Experiment gives CuI (F-43m) a volume of 29.08 Å³/atom (diffraction). LDA gives gamma-copper(I) iodide a volume of 25.1 Å³ per atom.
In experiments on Ag2Se (P212121), the volume is 19.80 Å³/atom (diffraction). GGA-PBEsol predicts that Ag2Se (space group Cmcm) has a volume of 21.7 Å³ per atom.
r²SCAN gives Zn4S3Se (space group P3m1) a volume of 20.4 Å³ per atom.
GGA-PBE gives InMo3Te3 (space group P63/m) a volume of 26.5 Å³ per atom.
GGA-PBE gives BaSrHfZrO6 (space group C2/c) a volume of 14.5 Å³ per atom.
Stillinger-Weber (force field) gives Cd2S3TeZn2 (space group Pmm2) a volume of 24.3 Å³ per atom.
GGA-PBE predicts that Zr3Ta2C5 (space group R-3m) has a volume of 12.2 Å³ per atom.
r²SCAN predicts that AsIn3Sb2 (space group Imm2) has a volume of 32.9 Å³ per atom.
SevenNet-0 (machine-learned potential) gives CuK2Na3Sb2 (space group R3m) a volume of 30.3 Å³ per atom.
GGA-PBEsol predicts that LiNaNb2O6 (space group R3) has a volume of 11.9 Å³ per atom.
revTPSS gives LiNaSe (space group F-43m) a volume of 22.1 Å³ per atom.
Measurements on Bi2Te3 (R-3m) find a volume of 33.87 Å³/atom (diffraction). LDA predicts that bismuth telluride (space group R-3m) has a volume of 33.2 Å³ per atom.